Experimentally, HgNa2O2 (I4/mmm) has a = 3.413, c = 13.3 Å (diffraction).
Task: estimate the DFT-PBEsol result for tetragonal HgNa2O2 in I4/mmm, #139.
Answer: density 5.995 g/cm³, mean distance to the nearest neighbour 2.127 Å, lattice constant a 3.400 Å, lattice constant c 13.35 Å and mean distance from the Na site to its 5 nearest neighbours 2.412 Å

Q: What does DFT-PBEsol give for ZrW3Al2C2 in P3m1?
A: The density is 10.79 g/cm³, the mean distance to the nearest neighbour is 2.292 Å, the lattice constant a is 3.062 Å, the lattice constant c is 13.65 Å and the mean distance from the Zr site to its 3 nearest neighbours is 2.236 Å.

Task: estimate the DFT-PBEsol result for trigonal InN2Ta in P3m1, #156.
Answer: density 7.547 g/cm³, mean distance to the nearest neighbour 2.008 Å, lattice constant a 3.340 Å, lattice constant c 7.372 Å and mean distance from the In site to its 4 nearest neighbours 2.578 Å

Experiment gives NbPd3 (I4/mmm) a = 3.895, c = 7.913 Å (diffraction).
Q: What does DFT-PBEsol give for D022 NbPd3 in I4/mmm?
A: The density is 11.45 g/cm³, the mean distance to the nearest neighbour is 2.741 Å, the lattice constant a is 3.877 Å, the lattice constant c is 7.957 Å and the mean distance from the Pd site to its 12 nearest neighbours is 2.765 Å.

Task: estimate the DFT-PBEsol result for TiCoBi in F-43m.
Answer: density 9.963 g/cm³, mean distance to the nearest neighbour 2.576 Å, lattice constant a 5.949 Å and mean distance from the Bi site to its 4 nearest neighbours 2.576 Å

Task: estimate the DFT-PBEsol result for tetragonal CdSe3Zn2 in I-4m2, #119.
Answer: density 5.472 g/cm³, mean distance to the nearest neighbour 2.481 Å, lattice constant a 4.079 Å, lattice constant c 17.51 Å and mean distance from the Se site to its 4 nearest neighbours 2.510 Å

Task: estimate the DFT-r2SCAN result for Cu3Au-type Pt3Sn (biaxial ε_∥ = +1%, (001) plane).
Answer: density 17.80 g/cm³, mean distance to the nearest neighbour 2.843 Å, shortest distance from Sn to its first shell of neighbours 2.843 Å, longest distance from Sn to its first shell of neighbours 2.875 Å and strain normal to the (001) plane -1.253 %

Measurements on C2CaO6Zn (R-3) find a density of 3.45 g/cm³ (minrecordite, dolomite type, specific gravity) and a = 4.818, c = 16.029 Å (minrecordite).
Task: estimate the DFT-PBEsol result for minrecordite (C2CaO6Zn).
Answer: density 3.505 g/cm³, mean distance to the nearest neighbour 1.481 Å, lattice constant a 4.821 Å, lattice constant c 15.92 Å and mean distance from the Zn site to its 6 nearest neighbours 2.100 Å

Q: What does DFT-PBEsol give for hexagonal Mo3Rh in P-6m2, #187?
A: The density is 10.85 g/cm³, the mean distance to the nearest neighbour is 2.711 Å, the lattice constant a is 2.739 Å, the lattice constant c is 9.202 Å and the mean distance from the Mo site to its 12 nearest neighbours is 2.781 Å.

Task: estimate the DFT-PBEsol result for rhombohedral As2CCa in R-3m, #166.
Answer: density 2.859 g/cm³, mean distance to the nearest neighbour 2.079 Å, lattice constant a 4.767 Å, lattice constant c 17.88 Å and mean distance from the As site to its first shell of neighbours 1.770 Å

Q: What does DFT-PBEsol give for cubic AlN4P3 in P-43m, #215?
A: The density is 3.248 g/cm³, the mean distance to the nearest neighbour is 1.927 Å, the lattice constant a is 4.481 Å and the mean distance from the P site to its 4 nearest neighbours is 1.912 Å.

Experiment gives unstrained Nb3Sb (β-W, Pm-3n) a density of 9.126 g/cm³.
Task: estimate the DFT-PBEsol result for A15 Nb3Sb (uniaxially strained by -2.4% along [001]).
Answer: density 9.367 g/cm³, mean distance to the nearest neighbour 2.668 Å, shortest distance from Nb to its first shell of neighbours 2.556 Å, longest distance from Nb to its first shell of neighbours 3.215 Å and mean transverse strain 0.643 %

When Cu3AsS4 (I-42m) is measured, the density is 4.38 g/cm³ (luzonite) and a = 5.29, c = 10.465 Å (famatinite).
Q: What does DFT-PBEsol give for Cu3AsS4 in I-42m?
A: The density is 4.598 g/cm³, the mean distance to the nearest neighbour is 2.253 Å, the lattice constant a is 5.227 Å, the lattice constant c is 10.41 Å and the mean distance from the As site to its 4 nearest neighbours is 2.286 Å.

Measurements on unstrained SZn (α, cubic, F-43m) find a density of 4.09 g/cm³ (293 K).
Q: What does DFT-PBEsol give for zinc-blende SZn (biaxial ε_∥ = +0.8%, (001) plane)?
A: The density is 4.199 g/cm³, the mean distance to the nearest neighbour is 2.322 Å, the shortest distance from S to its first shell of neighbours is 2.322 Å and the longest distance from S to its first shell of neighbours is 2.322 Å.

Experiment gives unstrained CSi (β, F-43m) a density of 3.2 g/cm³ (powder).
Task: estimate the DFT-PBEsol result for 3C-CSi in F-43m, #216 (biaxial ε_∥ = -0.5%, (001) plane).
Answer: density 3.224 g/cm³, mean distance to the nearest neighbour 1.886 Å, shortest distance from Si to its first shell of neighbours 1.886 Å, longest distance from Si to its first shell of neighbours 1.886 Å and strain normal to the (001) plane 0.354 %

In the lab, O3SbTl (R-3) shows a = 5.315, c = 21.514 Å (powder, X-ray diffraction).
Q: What does DFT-PBEsol give for rhombohedral O3SbTl in R-3, #148?
A: The density is 6.995 g/cm³, the mean distance to the nearest neighbour is 2.115 Å, the lattice constant a is 5.356 Å and the mean distance from the Tl site to its 6 nearest neighbours is 3.080 Å.

Experimentally, NiSb (P63/mmc) has a density of 8.23 g/cm³ (hexagonal) and a = 3.942, c = 5.155 Å (NiAs type (B8), 50 at.% Sb).
Q: What does DFT-PBEsol give for breithauptite (NiSb) in P63/mmc, #194?
A: The density is 8.900 g/cm³, the mean distance to the nearest neighbour is 2.565 Å, the lattice constant a is 3.914 Å, the lattice constant c is 5.075 Å and the mean distance from the Sb site to its 6 nearest neighbours is 2.592 Å.

Q: What does DFT-PBEsol give for tetragonal BrClH2Sr2 in P4mm, #99?
A: The density is 4.060 g/cm³, the mean distance to the nearest neighbour is 2.678 Å, the mean distance from Cl to its 9 nearest neighbours is 3.142 Å and the mean distance from Br to its 9 nearest neighbours is 3.188 Å.

Q: What does DFT-PBEsol give for GaAlSb2 in P-4m2?
A: The density is 4.904 g/cm³, the mean distance to the nearest neighbour is 2.653 Å, the lattice constant a is 4.338 Å, the lattice constant c is 6.121 Å and the mean distance from the Sb site to its 4 nearest neighbours is 2.655 Å.

Experiment gives unstrained BN (cubic (cBN), F-43m) a density of 3.43 g/cm³ (293 K).
Q: What does DFT-PBEsol give for zinc-blende BN (biaxial ε_∥ = +0.5%, (001) plane)?
A: The density is 3.485 g/cm³, the mean distance to the nearest neighbour is 1.566 Å, the shortest distance from N to its first shell of neighbours is 1.566 Å, the longest distance from N to its first shell of neighbours is 1.566 Å and the strain normal to the (001) plane is -0.230 %.

Q: What does DFT-r2SCAN give for tetragonal AsGaIn2Sb2 in I-4m2, #119?
A: The density is 5.548 g/cm³, the mean distance to the nearest neighbour is 2.672 Å, the lattice constant a is 4.428 Å, the lattice constant c is 18.86 Å and the mean distance from the Ga site to its 4 nearest neighbours is 2.673 Å.

Task: estimate the DFT-PBEsol result for VZr2CN2 in I4mm.
Answer: density 6.785 g/cm³, mean distance to the nearest neighbour 2.130 Å, lattice constant a 3.170 Å, lattice constant c 13.32 Å and mean distance from the V site to its 6 nearest neighbours 2.206 Å

Q: What does DFT-r2SCAN give for monoclinic Cu2LaO4Y in P2/m, #10?
A: The density is 5.212 g/cm³, the mean distance to the nearest neighbour is 1.943 Å, the lattice constant a is 6.061 Å, the lattice constant b is 3.681 Å, the lattice constant c is 6.401 Å and the β of the conventional cell is 110.8 °.

Task: estimate the DFT-PBEsol result for monoclinic Al2Cu3GaO6 in C2/m, #12.
Answer: density 5.532 g/cm³, mean distance to the nearest neighbour 1.873 Å, lattice constant a 5.010 Å, lattice constant b 8.677 Å, lattice constant c 5.908 Å and β of the conventional cell 106.4 °

Q: What does DFT-PBEsol give for trigonal Al2As3Ga in P3m1, #156?
A: The density is 4.218 g/cm³, the mean distance to the nearest neighbour is 2.457 Å, the lattice constant a is 4.014 Å, the lattice constant c is 9.830 Å and the mean distance from the As site to its 4 nearest neighbours is 2.458 Å.

Task: estimate the DFT-r2SCAN result for tetragonal Bi2Ga2InP in I-4m2, #119.
Answer: density 6.576 g/cm³, mean distance to the nearest neighbour 2.628 Å, lattice constant a 4.341 Å, lattice constant c 18.85 Å and mean distance from the Bi site to its 4 nearest neighbours 2.780 Å

Experiment gives unstrained BaTe (Fm-3m) a density of 5.13 g/cm³ (298 K).
Q: What does DFT-PBEsol give for rock-salt BaTe (biaxial ε_∥ = +2%, (110) plane)?
A: The density is 5.116 g/cm³, the mean distance to the nearest neighbour is 3.484 Å, the shortest distance from Te to its first shell of neighbours is 3.484 Å, the longest distance from Te to its first shell of neighbours is 3.544 Å and the strain normal to the (110) plane is -1.482 %.

Task: estimate the DFT-PBEsol result for cubic Cd3Se4Zn in P-43m, #215.
Answer: density 5.593 g/cm³, mean distance to the nearest neighbour 2.525 Å, lattice constant a 5.975 Å, mean distance from Zn to its 4 nearest neighbours 2.461 Å and mean distance from Cd to its 4 nearest neighbours 2.632 Å

Task: estimate the DFT-PBEsol result for tetragonal O4SnZr in I41/amd, #141.
Answer: density 5.784 g/cm³, mean distance to the nearest neighbour 1.972 Å, lattice constant a 6.795 Å, lattice constant c 6.814 Å and mean distance from the Sn site to its 4 nearest neighbours 1.943 Å

Measurements on unstrained AlP (cubic, F-43m) find a density of 2.4 g/cm³ (300 K).
Task: estimate the DFT-PBEsol result for zinc-blende AlP (biaxial ε_∥ = -1.5%, (001) plane).
Answer: density 2.389 g/cm³, mean distance to the nearest neighbour 2.357 Å, shortest distance from P to its first shell of neighbours 2.357 Å, longest distance from P to its first shell of neighbours 2.357 Å and strain normal to the (001) plane 1.520 %

As measured, AgCd (Pm-3m) has a = 3.33 Å (β', B2, phase below 210 °C).
Q: What does DFT-PBEsol give for B2 AgCd?
A: The density is 10.13 g/cm³, the mean distance to the nearest neighbour is 2.862 Å, the lattice constant a is 3.305 Å and the mean distance from the Cd site to its 8 nearest neighbours is 2.862 Å.

Task: estimate the DFT-PBEsol result for tetragonal O4SnW in I41md, #109 (remark: doubtful).
Answer: density 8.174 g/cm³, mean distance to the nearest neighbour 1.990 Å, lattice constant a 6.730 Å, lattice constant c 6.577 Å, mean distance from Sn to its 6 nearest neighbours 2.189 Å and mean distance from W to its 6 nearest neighbours 1.989 Å